First-principles data

- CsCl-type AgLa (Pm-3m): PET-OMat-S (machine-learned potential) (remark: without LO-TO splitting) highest-frequency Γ mode without LO–TO splitting 95 1/cm
- WMoSe2Te2 (P-6m2): PBE (remark: doubtful: it includes the strain energy of another functional's geometry) formation energy per atom -0.29 eV per atom
- Pb$_2$PTaO$_6$ (Amm2): r2SCAN harmonic mean of the directional hole effective masses 0.812 m₀
- Cd$_2$Mg$_5$O$_7$ (I4/mmm): revPBE+D3(BJ) formation energy per atom -2.09 eV per atom
- Lu$_2$Te$_3$ (R-3c): optB88-vdW (remark: doubtful: the cell isn't fully relaxed) calculated band gap 1.14 eV
- NiCoIrSi$_6$ (I4mm), +1.5% (001) biaxial strain: PBE lattice parameter along the a axis 3.927 Å, length of lattice vector c 16.48 Å, ρ 6.252 g/cc, average distance from each atom to its closest neighbor 2.368 Å, shortest bond length from Co to its first coordination sphere 2.332 Å, distance from Co to its farthest first-shell neighbor 2.373 Å
- PbHfSrBaO$_6$ (Pmm2): PBE calculated band gap 1.39 eV
- Ag$_3$Hg (Pm-3m), lattice fixed to that of HgTi$_3$: PBE density of states within about 0.2 eV of the Fermi energy 0.256 states/eV per atom, Fermi velocity averaged over the Fermi surface 13.25 10⁵ m/s
- cubic SrCl$_2$, +2% (001) biaxial strain: PBE wavenumber of the lowest-lying optical phonon at the Brillouin zone centre (negative if imaginary) 114.4 1/cm, orientationally averaged electronic relative permittivity ε$_r$,∞ 2.838, static refractive index n(0) averaged over directions 1.685, optical birefringence (extraordinary minus ordinary) -0.005 [measured: unstrained SrCl2 (Fm-3m): refractive index 1.6; unstrained SrCl2 (fluorite, Fm-3m): electronic permittivity 2.72 (low temperature)]
- TaScCl$_8$ (P2): PBE+D3(BJ) formation energy per atom -1.74 eV per atom
- L12 Ni$_3$Pt (Pm-3m): PBE volume per atom 12.2 Å^3/atom
- Ni$_2$SeTe (P-3m1): PBE volume per atom 17.0 Å^3/atom
- GaCoMgO$_4$ (Imma): PBE+U largest on-site spin moment 0.000 Bohr magnetons
- Sn3SiC4 (P-43m), -2.4% biaxial strain in the (001) plane: PET-OMat-S (machine-learned potential) volume per atom 14.3 Å^3/atom
- Hg5SSe2Te2 (Imm2): MS2 formation energy per atom -0.15 eV per atom
- ε-FeSi-type NiSi, under uniaxial strain of -4.5% in the [111] direction, other dimensions fixed: PBE strain energy 21.94 meV/atom, applied uniaxial stress (σ > 0 for tension) -13.63 GPa
- m-HfO$_2$: r2SCAN volume per atom 11.5 Å^3/atom [measured: volume 11.53 Å³/atom (diffraction)]
- TiSTe, sheet, in-plane strain: -1%, biaxial: SevenNet-l3i5 (machine-learned potential) strain energy 1.189 meV/atom, mean in-plane stress (σ$_{xx}$ + σ$_{yy}$)/2 (negative in compression) -0.512 N/m
- Cd$_3$SeTe$_2$ (P3m1), [0001] axis strained uniaxially by -3.6%: LDA (remark: without LO-TO splitting) highest-frequency Γ mode without LO–TO splitting 192 1/cm
- NaLi3H4 (Pmmm): HSE06@PBE calculated band gap 4.35 eV
- TaW$_3$Si$_5$ (Cm): SevenNet-l3i5 (machine-learned potential) G$_{VRH}$ 63.55 GPa, Young's modulus (Voigt–Reuss–Hill average) 173.6 GPa, Poisson's ratio ν$_H$ in the Hill approximation 0.366, polycrystalline longitudinal elastic wave velocity v$_l$ 5.236 km s⁻¹, transverse elastic wave velocity in the polycrystal 2.409 km s⁻¹, elastic-constant Debye temperature T$_D$ 329.8 K
- NbHfAs$_4$ (Cm): revPBE (remark: doubtful: it includes the strain energy of another functional's geometry) formation energy per atom -0.52 eV per atom
- Ga4Al3N4As3 (Cm): MACE-MPA-0 (machine-learned potential) (remark: doubtful: it relaxed to a cell whose proportions differ from the given one's by over 8%) G$_{VRH}$ 43.90 GPa, Young's modulus (Voigt–Reuss–Hill average) 113.8 GPa, Poisson's ratio ν$_H$ in the Hill approximation 0.296, empirical-model Hv 6.629 GPa, polycrystalline longitudinal elastic wave velocity v$_l$ 5.551 km s⁻¹, transverse elastic wave velocity in the polycrystal 2.987 km s⁻¹
- NiPtFe (Imm2): PBEsol net magnetic moment μ 1.23 μB per atom
- LaSrC$_{12}$ (P4/mmm): rev-vdW-DF2 volume per atom 14.4 Å^3/atom
- TaRuN2 (P-6): LDA density of states within about 0.4 eV of the Fermi energy 0.629 states/eV per atom
- AlBNP (Pmm2): r2SCAN density of states within about 0.2 eV of the Fermi energy 0.149 states/eV per atom
- AlInN$_2$ (P3m1), -1% (0001) biaxial strain: PBEsol wavenumber of the lowest-lying optical phonon at the Brillouin zone centre (negative if imaginary) 139.3 1/cm
- tetragonal TiPbO$_3$ (P4mm): BLYP calculated band gap 2.12 eV
- CoNiGeSi (P21), -1.6% biaxial strain in the (001) plane: SevenNet-l3i5 (machine-learned potential) strain energy 2.789 meV/atom, average in-plane normal stress (+ tensile, − compressive) -2.356 GPa
- Mn$_2$InCuO$_6$ (C2/c): r2SCAN net magnetic moment μ 0.00 μB per atom
- TaBiO$_4$ (Cmmm), initialized in the P2/m phase: PBEsol0 calculated band gap 3.50 eV [measured: TaBiO4 (P-1): band gap 3.06 eV (powder, UV-vis diffuse reflectance)]